In₇N₂P₃As₂ (#8); HSE; theoretical widest gap near the Fermi level 0.377 eV; theoretical gap between filled and empty levels 0.377 eV
Al₂AsSb (#156), neutral Sb vacancy defect (site 1 of 2), simulation box of 32 atoms; HSE; theoretical widest gap near the Fermi level 0.364 eV; theoretical gap between filled and empty levels 0.000 eV
Cd₄Zn₂Se₅Te (#156), neutral Cd on the Zn site (next to 4 Se), simulation box of 36 atoms; HSE12s; theoretical widest gap near the Fermi level 0.828 eV; theoretical gap between filled and empty levels 0.828 eV
Sr3V2O8 (R-3m); r²SCAN; theoretical widest gap near the Fermi level 4.050 eV; theoretical gap between filled and empty levels 4.050 eV; vs observed: band gap = 3.45 eV (powder, 295 K, UV-visible diffuse reflectance)
AlPSe3 (C2/m); DD-r2SCANH; theoretical widest gap near the Fermi level 1.796 eV; theoretical gap between filled and empty levels 1.796 eV
MgSn4ZnO6, neutral Mg-on-Sn antisite (site 3 of 4) in a sheet, 36-atom cell; vdW-DF2; theoretical widest gap near the Fermi level 2.226 eV; theoretical gap between filled and empty levels 2.226 eV
Hf₂PtSe₃Te₃, neutral Hf vacancy defect (next to 3 Se and 3 Te) in a sheet, simulation box of 27 atoms; r²SCAN; theoretical widest gap near the Fermi level 0.435 eV; theoretical gap between filled and empty levels 0.000 eV
stannite Cu2CdSiTe4 (I-42m); ωB97X; theoretical widest gap near the Fermi level 5.281 eV; theoretical gap between filled and empty levels 5.281 eV
LuSi2NbO8 (I-4), Sb substituting for Si (site 2 of 2), 1 in 8; DSH; theoretical widest gap near the Fermi level 3.969 eV; theoretical gap between filled and empty levels 0.000 eV; net spin moment of the cell 1 μB; largest spin moment on one atom 0.158 μB
RbCrC2O6 (R-3); GW (G0W0 from HSE06); theoretical widest gap near the Fermi level 6.427 eV; theoretical gap between filled and empty levels 6.427 eV
YSc3In2N6 (P3m1), O substituting for N (site 1 of 6), 1 in 24; HSE (remark: doubtful: the k-mesh, or the interpolation on it, may be too coarse); theoretical widest gap near the Fermi level 1.439 eV
Si₄C (#5), N on the C site, substitution level 1/8; r²SCAN; theoretical widest gap near the Fermi level 0.721 eV; theoretical gap between filled and empty levels 0.000 eV; vs observed: Si0.8C0.2 (alloy, amorphous): band gap = 2.0 eV (film, plasma-deposited from SiH4 and C2H4)